Computed values

a BaMn₂P₂(103) slab [I4/mmm, tetragonal] (Mn-terminated, with P beneath) was studied in r²SCAN, where its specific surface energy equals 0.73 J m-2.
Within HSE06, Ag vacancy in AgHg2AlS4 [I-42m] (remark: further charges may be stable) is found to have a trap level Et − Ev (-/+) of 0.41 eV and a trap depth Ec − Et (-/+) of 1.15 eV.
C on Bi's site in Sr2ZnBiP [P21/m] (in the growth that favours it most) was studied in r2SCAN+rVV10 with HSE06 band edges, where its defect formation energy at mid-gap equals 3.39 eV.
Within r2SCAN with HSE06 band edges, Li incorporated on the Mg sublattice (LiMg) in cubic magnesium germanide (defect formation energy minimized over growth conditions) is found to have a formation energy at the VBM for charge state 0 of 0.29 eV and a formation energy at the VBM for charge state -1 of 0.31 eV.
Within r2SCAN+rVV10, a Ca₂SbF(010) slab [Cmce, orthorhombic] (F-terminated, with Ca beneath, from the bulk band edges) is found to have an ionisation energy of 3.06 eV.
Vac_O migration in STO (SrTiO₃) (tetragonal, 2+ charge state) was studied in HSE06 (remark: not checked against measurements), where its migration barrier for a nearest-neighbor hop of 2.77 Å equals 0.45 eV.
Sb incorporated on the Sn sublattice (SbSn) in KSnPS₄ [P2₁/c, monoclinic] was studied in HSE06 (remark: further charges may be stable), where its trap level Et − Ev (-/+) equals 1.71 eV and its trap depth Ec − Et (-/+) equals 0.84 eV.
a Ba₃Al₂Se₆(001) slab [C2/c, monoclinic] (Ba-terminated, with Se beneath) was studied in r2SCAN+rVV10, where its specific surface energy equals 0.61 J m-2.
Within RPA+ on HSE06's orbitals, Snᵢ diffusion in cadmium telluride (CdTe) (zinc-blende, 2+ charge state) (remark: this method missed its lab check) is found to have an Em (3D) of 0.81 eV.
A dilute solid solution of copper in LiYbSb [Pnma, orthorhombic] was studied in r²SCAN (remark: it replaces Li; with a chemical potential of -0.82 eV for the replaced atom), where its E_sol relative to the pure solute element equals 0.18 eV.
Within r²SCAN, a (001)-oriented surface of iron monoboride (FeB) [I4₁/amd, tetragonal] (Fe-terminated, with B beneath) is found to have a shift of the outer Fe atoms toward the vacuum, relative to the slab midplane of -0.18 Å.
an ordered ZnTe₀.₂Se₀.₈(1110) slab [I4̄m2, tetragonal] (Zn₅TeSe₄-terminated, with Zn₅TeSe₄ beneath, from the bulk band edges) was studied in r²SCAN, where its CBM depth below vacuum equals 4.06 eV.
A defect pair of Cl incorporated on the O sublattice and Si incorporated on the Al sublattice (ClO–SiAl) in α-aluminum oxide was studied in HSE06, where its metastable trap level Et − Ev (+/2+) equals 6.55 eV, its metastable trap depth Ec − Et (+/2+) equals 1.55 eV, its metastable trap level Et − Ev (0/+) equals 5.61 eV and its metastable trap depth Ec − Et (0/+) equals 2.49 eV.
Within r2SCAN+rVV10, mitrofanovite Pt₃Te₄ [R3̄m, rhombohedral] is found to have a mean atomic volume of 23.7 Å^3/atom. In experiments on it, the volume is 23.21 Å³/atom (diffraction).
an Y₄Zr₃O₁₂(112) slab [P1̄, triclinic] (O-terminated, with O and 4 O beneath, from the bulk band edges) was studied in HSE06, where its CBM depth below vacuum equals 1.45 eV.
A random mixed crystal of Nd₀.₅₂₄La₀.₄₇₆AlO₃ [Pm3̄m, cubic] was studied in r²SCAN, where its ΔHf equals -3.58 eV atom⁻¹.